Calculated properties

We ran LAK on Ni (Fm-3m) and found that its magnetic moment is 0.79 μB/atom. Measurements on it find a saturation moment per atom of 0.6 μB (bulk value).
We ran DFT-PBE on MgSnN2 (magnesium tin nitride) (R3m) (on the lattice of MgGeN2) (remark: doubtful; without LO-TO splitting) and found that its highest zone-center phonon is 747 cm-1.
We ran SevenNet-0 (machine-learned potential) on In2AlN3 (indium aluminum nitride) (Cmc21) (+2.25% biaxial strain in the (100) plane) and found that its energy relative to the unstrained cell is 12.43 meV/atom and its mean in-plane stress, positive in tension is 6.167 GPa.
We ran DFT-r2SCAN on CaCH2O3Cl (C2/m) (+2% biaxial strain in the (001) plane) and found that its volume is 12.0 Å³/atom. As measured, unstrained CaCH2O3Cl (C2/m) has a volume of 11.88 Å³/atom (diffraction).
When V4CN3 (P3m1) (-2.25% uniaxial strain along [11-20]) is calculated with DFT-PBE, the density of states within about 0.2 eV of the Fermi level is 0.708 states/eV per atom, the energy relative to the unstrained cell is 2.042 meV/atom and the uniaxial stress, positive in tension is -2.836 GPa.
When Sn6As3I2Cl (C2/m) (at 1 GPa) is calculated with MACE-MPA-0 (machine-learned potential), the volume is 29.5 Å³/atom.
We ran revTPSS on InBiOTe (P4/nmm) and found that its computed band gap is 0.00 eV.
We ran DFT-r2SCAN on ordered Hf0.5Zr0.5SiO4 (I-4m2) and found that its hole mass (harmonic mean over directions) is 2.361 m_e.
When W2MoCrC4 (Pmm2) is calculated with LAK, the density of states within about 0.2 eV of the Fermi level is 0.190 states/eV per atom.
When GeBiSb3Te7 (P3m1) is calculated with GLLB-SC, the computed band gap is 0.42 eV.
When B2 MnZn (Pm-3m) is calculated with MACE-MPA-0 (machine-learned potential), the volume is 13.7 Å³/atom. Measurements on MnZn (Pm-3m) find a volume of 14.47 Å³/atom (diffraction).
When ordered Zn2Ge0.5Si0.5O4 (I-4) is calculated with rigid-ion Morse (force field), the bulk modulus is 137 GPa.
We ran DFT (LDA) on Mo3Ni3Ge2Si (P-6) and found that its density of states within about 0.2 eV of the Fermi level is 0.817 states/eV per atom.
We ran DFT-PBE on La2Fe9Co3P7 (P-6) and found that its volume is 12.5 Å³/atom.
We ran PBE0 on ordered ScTa0.5Nb0.5O4 (I-4) (-2% biaxial strain in the (001) plane) and found that its computed band gap is 5.82 eV.
We ran DFT-r2SCAN on ordered Hf0.25Zr0.75O2 (Pmm2) (+2.4% biaxial strain in the (100) plane) and found that its energy relative to the unstrained cell is 10.12 meV/atom and its mean in-plane stress, positive in tension is 5.894 GPa.
When ordered Zr0.2Hf0.8N (I4/m) is calculated with MACE-MPA-0 (machine-learned potential), the volume is 11.8 Å³/atom.
When Ga3Al3N5As (Cm) is calculated with PET-OMAD-S (machine-learned potential), the lowest optical phonon at the zone centre (negative if imaginary) is 97.76 cm⁻¹.
When Cu3In2AlO6 (copper indium aluminum oxide) (C2/m) (at 12 GPa) is calculated with TPSS (remark: doubtful), the hole mass (harmonic mean over directions) is 2.463 m_e.
We ran GW (G₀W₀@PBE) on PbSiC2 (R3m) and found that its computed smallest direct gap is 1.467 eV.
We ran DFT-PBE on Pb2NbZrO6 (lead niobium zirconium oxide) (Fm-3m) and found that its volume is 14.2 Å³/atom.
When WMoO6 (P4mm) (at 9 GPa) is calculated with HSE06@PBE, the computed smallest direct gap is 1.850 eV.
We ran DFT (LDA) on cubic double perovskite strontium aluminum tantalate and found that its computed band gap is 3.52 eV.
When bcc tantalum metal is calculated with PW91, the bulk modulus is 197 GPa. Measurements on it find a bulk modulus of 196.3 GPa (bcc, polycrystal, 298 K).
We ran DFT (LDA) on ordered In0.5Ga0.5N (P-4m2) and found that its shear modulus (Hill average) is 70.99 GPa, its Young's modulus (Hill average) is 185.7 GPa, its elastic constant C11 is 283.1 GPa, its elastic constant C12 is 64.16 GPa and its elastic constant C13 is 133.9 GPa.
We ran PET-OMat-S (machine-learned potential) on intermetallic RuNiAl3 (I4mm) and found that its elastic constant C44 is 104.8 GPa, its Poisson's ratio (Hill average) is 0.261, its longitudinal speed of sound in a polycrystal is 6.802 km/s, its transverse speed of sound in a polycrystal is 3.869 km/s and its elastic Debye temperature is 540.1 K.
We ran PBE+D3(BJ) on Hf3Te4 (hafnium telluride) (R-3m) (+0.75% biaxial strain in the (0001) plane) and found that its volume is 27.2 Å³/atom.
When ordered NbAs0.25P0.75 (C2) (+1% uniaxial strain along [010]) is calculated with DFT-PBEsol, the volume is 16.0 Å³/atom.
We ran DFT-PBE on CdS (cadmium(II) sulfide) (P63/mmc) (+3% biaxial strain in the (11-20) plane) and found that its energy relative to the unstrained cell is 11.09 meV/atom and its mean in-plane stress, positive in tension is 2.767 GPa.
We ran PET-OMat-S+D3(BJ) (machine-learned potential) on WSSe (P3m1) and found that its energy relative to the P-6m2 order is -3.449 meV/atom.
When TaSi2C3 (P3m1) is calculated with DFT-r2SCAN, the volume is 11.6 Å³/atom.
When ordered Mg0.25Cd0.25Zn0.5O (P1) is calculated with DFT-r2SCAN, the volume is 13.4 Å³/atom.